With PBEsol+D3, we obtain for wurtzite GaAs (-1% biaxial strain in the (10-10) plane) a lowest zone-center optical phonon frequency (negative if imaginary) of 49.60 cm-1.

With DFT-PBEsol, we obtain for hcp Y (P6$_{3}$/mmc) a bulk resistivity × MFP, basal plane of 13.90 10⁻¹⁶ Ω m² and a bulk resistivity × MFP, c direction of 6.179 10⁻¹⁶ Ω m².

With DFT-PBE, we obtain for ordered Ba$_{0.5}$Sr$_{0.5}$TiO$_{3}$ (Fm$\bar{3}$m) (remark: doubtful: it includes the strain energy of another functional's geometry) an E$_{form}$ of -3.26 eV atom⁻¹.

Calculations on AlB$_{3}$N$_{4}$ (Imm2) (at 4.5 GPa) with GFN1-xTB (tight binding) (remark: doubtful) yield a directional harmonic mean hole mass ⟨1/m$_{h}$*⟩⁻¹ of 1.333 m₀.

Calculations on B$_{4}$SbP$_{3}$ (P$\bar{4}$3m) with PBE+D3(BJ) yield an average electron effective mass of 0.29 m₀.

With rev-vdW-DF2, we obtain for GeBi$_{4}$Te$_{7}$ (P$\bar{3}$m1) a lattice parameter a of 4.389 Å, a c lattice constant of 23.99 Å, a ρ of 7.477 g/cm³ and an average nearest-neighbor distance of 3.083 Å. Experiment gives it a = 4.353, c = 23.939 Å (300 K, powder XRD) and a density of 7.638 g/cm³ (trigonal, calculated from lattice parameters).

With DFT-PBEsol, we obtain for MgZn$_{2}$O$_{3}$ (Cmc2$_{1}$) (-1% uniaxial strain along [010]) an average electron effective mass of 0.23 m₀.

With SevenNet-0+D3(BJ) (machine-learned potential), we obtain for α-Si$_{3}$N$_{4}$ (+2.4% biaxial strain in the (0001) plane) a V/N of 10.9 A^3/atom. When unstrained Si3N4 (P31c) is measured, the volume is 10.49 Å³/atom (diffraction).

Calculations on InB$_{5}$N$_{6}$ (P$\bar{6}$2m) (at 2 GPa) with HSE06@PBE yield a calculated smallest valence-to-conduction band gap at the same k-point of 3.372 eV.

With DFT-PBEsol, we obtain for ordered ScIn$_{0.5}$Ga$_{0.5}$S$_{3}$ (Cm) (+2% biaxial strain in the (001) plane, other dimensions held) an average electron effective mass of 0.84 m₀.

With SevenNet-0 (machine-learned potential), we obtain for wurtzite CdTe (P63mc) (+1% biaxial strain in the (0001) plane, other dimensions held) (remark: without LO-TO splitting) an ω$_{max}$(Γ) of 125 cm-1. As measured, unstrained CdTe (F-43m) has a highest zone-centre phonon of 141 cm⁻¹ (Raman scattering).

With PBEsol+D3, we obtain for Ba$_{4}$BiAsSb$_{2}$O$_{12}$ (I4/mmm) (+2% uniaxial strain along [001]) a density of states N(E) averaged over approximately E$_{F}$ ± 0.4 eV of 0.071 states/eV per atom.